Calculations on LiLuO2 (lithium lutetium oxide) (I41/amd) with r2SCAN+rVV10 yield an E_form of -3.22 eV per atom. With r2SCAN+rVV10, we obtain for Li2SeO4·H2O (P21) an E_form of -1.44 eV per atom. As measured, it has a formation enthalpy of -1419 kJ/mol for Li2H2SeO5 (298.15 K, National Bureau of Standards evaluation of thermochemical measurements). Calculations on RaSrSF2 (P4/nmm) with r2SCAN+rVV10 yield an E_form of -3.44 eV per atom. Calculations on TaRhSi (Pnma) with r²SCAN yield an E_form of -0.89 eV per atom.